First-principles data

PET-OMat-S (machine-learned potential) run on CoTiSi (Pnma) finished: volume = 13.0 Å³ per atom
r2SCAN run on AlN (F-43m) finished: volume = 10.4 Å³ per atom [experiment: AlN (P63mc): volume = 10.43 Å³/atom (diffraction)]